According to WC, Co2PtAl4 (R-3m, #166) has a D(E) averaged from about 0.2 eV below to about 0.2 eV above EF of 0.386 states/eV per atom.

At the HSE06+D3 level, C2H12B2N2 (P21/c, #14) (remark: doubtful: two programs disagree under rVV10) shows an atomic volume of 7.2 Å³/atom. When it is measured, the volume is 7.55 Å³/atom (100 K, diffraction).

According to DFT-r2SCAN, Ge7Si2C (R3m, #160) (at 3 GPa) has an atomic volume of 19.4 Å³/atom.

At the AM05 level, K2MnGeF6 (R-3, #148) (parallel (FM) spin order) shows a magnetic moment per atom of 0.50 μB/atom.

At the MACE-MPA-0 (machine-learned potential) level, GeMg4O5 (I4/mmm) shows an atomic volume of 10.8 Å³/atom.

According to DFT-r2SCAN, Au2PdAg (Fm-3m, #225) has a D(E) averaged from about 0.2 eV below to about 0.2 eV above EF of 0.269 states/eV per atom, an average vF of 9.699 10⁵ m/s, an elastic constant C11 of 133.3 GPa, an elastic constant C12 of 148.2 GPa and an elastic constant C44 of 77.38 GPa.

According to DFT-r2SCAN, GaIn3P2Sb2 (Amm2, #38) has an enthalpy of formation of -0.25 eV/atom.

At the DFT-r2SCAN level, Zr2Rh4CoNi (Cmmm, #65) shows a D(E) averaged from about 0.2 eV below to about 0.2 eV above EF of 0.876 states/eV per atom.

According to DFT-PBEsol, Tl2HfCl4Br2 (C2/m, #12) (remark: doubtful: two programs disagree under PBEsol) has a me* of 1.58 m0.

According to DFT-PBEsol, Cs3FeO4 (I4/mmm, #139) has an atomic volume of 22.1 Å³/atom.

According to DFT-r2SCAN, Cu4AlInS6 (Cm) (+1% uniaxial strain along [001]) has a unit-cell parameter a of 6.528 Å, a lattice constant b of 11.31 Å, a c of 6.590 Å, a density of 4.282 g/cm^3, an avg. NN distance rNN of 2.280 Å and a shortest Cu nearest-neighbour distance of 2.250 Å.

According to DFT-HSE06, ordered Ga0.6Al0.4As (I-4m2, #119) (remark: doubtful: the k-mesh, or the interpolation on it, may be too coarse) has a calculated band gap of 1.84 eV. In experiments on Ga0.6Al0.4As (alloy, F-43m), the band gap is 1.92 eV (film, 296 K, band-edge photoluminescence peak energy, composition by AES).